Ba2CaAl in P4mm, No. 99
functional: MACE-MPA-0 (machine-learned potential)
wavenumber of the lowest-lying optical phonon at the Brillouin zone centre (negative if imaginary): 42.23 cm⁻¹

Sn7S2Se2Te3 in C2/m, No. 12
functional: r2SCAN0
volume per atom: 29 Å3/atom

MgBeSe2 in I-42d, No. 122
functional: PET-MAD-S 1.6+D3(BJ) (machine-learned potential)
bulk modulus: 61 GPa

B1 GaN, +1% strain applied along the [001] axis
functional: HSE06
calculated direct band gap: 3.970 eV
measured: unstrained GaN (wurtzite, P63mc): band gap 3.4 eV (optical)

BaMg4Ge2Si in P4/mmm, No. 123
functional: r2SCAN+SOC
volume per atom: 23 Å3/atom

BaVF6 in R-3m, No. 166
functional: AM05
maximum local spin moment: 0.937 μB

CdI2-type SiS2
functional: r2SCAN0
calculated direct band gap: 3.879 eV

Ba2LaTaO6 in R-3, No. 148, +1.6% strain applied along the [1-100] axis
functional: HSE06
remark: doubtful: the cells may differ in a second way, such as a distortion that only some of them made, so their differences needn't come from the stated change
minimum first-shell coordination distance d_min of Ba: 2.729 angstrom
longest Ba–neighbour distance in the first coordination sphere: 2.780 angstrom

Ti2TaMo3 in Cmmm
functional: HSE06
wavenumber of the lowest-lying optical phonon at the Brillouin zone centre (negative if imaginary): 111.5 cm⁻¹

MgLu3O in Pm-3m, No. 221
functional: MACE-MPA-0 (machine-learned potential)
formation enthalpy: -1.2 eV/atom

BSb in P42/mnm, No. 136
functional: HLE16
remark: doubtful
relative permittivity ε_r (electronic contribution, averaged over directions): 10.05
long-wavelength refractive index n_∞ averaged over polarisation directions: 3.170

Li5Br4F in R-3m, No. 166
functional: PBEsol
remark: doubtful: the cell is unstable against strain in DFT
bulk modulus: 33 GPa

Sc3PdAg2 in P4/mmm
functional: r2SCAN
intrinsic resistivity at 300 K: 21 uOhm cm

HfTiSi in P4/nmm, No. 129
functional: HSE06
calculated E_gap: 0.0 eV

Zr2SnS3Se3 in P3m1, No. 156
functional: r2SCAN+D3(BJ)
wavenumber of the lowest-lying optical phonon at the Brillouin zone centre (negative if imaginary): 22.47 cm⁻¹

V2Se5 in P21/m, No. 11
functional: LDA
average DOS within approximately ±0.4 eV of the Fermi level: 0.601 states/eV per atom
spin polarization near the Fermi level: 34.92 %
maximum local spin moment: 1.038 μB